PET-MAD-S 1.6 (machine-learned potential) gives AlGaBAs3 [P3m1, trigonal] an incompressibility of 81 GPa.
MACE-MPA-0 (machine-learned potential) gives MoTiSr2O6 [P4/mmm, tetragonal] an incompressibility of 165 GPa.
PET-OMat-S (machine-learned potential) predicts that Ni4SiHf3 [Pm] has an incompressibility of 154 GPa.
PET-OMAD-S (machine-learned potential) predicts that InSc3N4 [Cmmm] has an incompressibility of 197 GPa.
WC gives face-centered cubic platinum an incompressibility of 276 GPa. In the lab, Pt (Fm-3m) shows a bulk modulus of 278 GPa (compressibility).
GFN1-xTB (tight binding) gives PbSi5N8 [I-4, tetragonal] an incompressibility of 179 GPa.
PET-OMAD-S (machine-learned potential) predicts that V5TaCN5 [P3m1, trigonal] has an incompressibility of 289 GPa.
PET-OMat-S (machine-learned potential) gives Fe3RuC4 [R3, rhombohedral] an incompressibility of 200 GPa.
vdW-DF-cx gives body-centered cubic tantalum an incompressibility of 209 GPa. In the lab, it shows a bulk modulus of 194 GPa (isothermal, pressure derivative fixed from ultrasonics, diamond anvil cell XRD).
MACE-MPA-0 (machine-learned potential) gives BiLa2FeO6 [R-3, rhombohedral] an incompressibility of 93 GPa.
PET-OMAD-S (machine-learned potential) predicts that Hg2Cd4SSe5 [P3m1, trigonal] has an incompressibility of 52 GPa.
PET-MAD-S 1.6 (machine-learned potential) predicts that Sn3PtS8 [R-3m] has an incompressibility of 47 GPa.
MACE-MPA-0 (machine-learned potential) predicts that ZnCdMg2O4 [P3m1, trigonal] has an incompressibility of 104 GPa.
PET-MAD-S 1.6+D3(BJ) (machine-learned potential) gives W2Se3Te [P-6m2] (P3m1 order with 15% unlike pairs) an incompressibility of 45 GPa.
PET-OMat-S (machine-learned potential) predicts that Ge3S2Se [P2/m, monoclinic] has an incompressibility of 61 GPa.
PBE+D3(BJ) gives GaInSe2 [P-6m2, hexagonal] an incompressibility of 28 GPa.
DFT-LDA gives C15 CaAl2 [Fd-3m] an incompressibility of 60 GPa. In the lab, it shows a bulk modulus of 47 GPa.
MACE-MPA-0 (machine-learned potential) predicts that TiTaB2 [R-3m, rhombohedral] has an incompressibility of 238 GPa.
PET-OMAD-S (machine-learned potential) gives Al2AsSb [R3m, rhombohedral] an incompressibility of 57 GPa.
r2SCAN meta-GGA gives Cd2BaP2 [P-3m1, trigonal] an incompressibility of 56 GPa.
r2SCAN meta-GGA predicts that CuLiS [P-42m, tetragonal] has an incompressibility of 71 GPa.
MACE-MPA-0 (machine-learned potential) gives AuCu3-type Sn3Y an incompressibility of 60 GPa.
PET-OMAD-S (machine-learned potential) predicts that diamond cubic silicon [Fd-3m, cubic] (under 1.5 GPa pressure) has an incompressibility of 94 GPa. Experimentally, Si (Fd-3m) at ambient pressure has a bulk modulus of 99 GPa (experimental reference value).
DFT (PBEsol) predicts that half-Heusler FeTaSb [F-43m, cubic] has an incompressibility of 193 GPa.
PET-MAD-S 1.6 (machine-learned potential) predicts that NaCsGeBr6 [F-43m] has an incompressibility of 15 GPa.
MACE-MPA-0 (machine-learned potential) predicts that AlGaIn2Se6 [P-6m2, hexagonal] has an incompressibility of 58 GPa.
SevenNet-l3i5 (machine-learned potential) gives Tl3AsO3 [R3m] (remark: doubtful: the cell is unstable against strain in DFT) an incompressibility of 14 GPa.
EAM (force field) predicts that fcc aluminum has an incompressibility of 75 GPa. As measured, it has a bulk modulus of 75 GPa (293 K).
r2SCAN meta-GGA gives 2H-gallium phosphide an incompressibility of 86 GPa. When GaP (zinc blende, F-43m) is measured, the bulk modulus is 87.5 GPa (single crystal, single-crystal XRD in diamond anvil cell).
revPBE predicts that GaInN2 [P4/mmm, tetragonal] has an incompressibility of 159 GPa.
DFT (PBE) predicts that CaF2-type nickel disilicide has an incompressibility of 141 GPa.
MACE-MPA-0 (machine-learned potential) gives V3NbO8 [P2/m, monoclinic] an incompressibility of 163 GPa.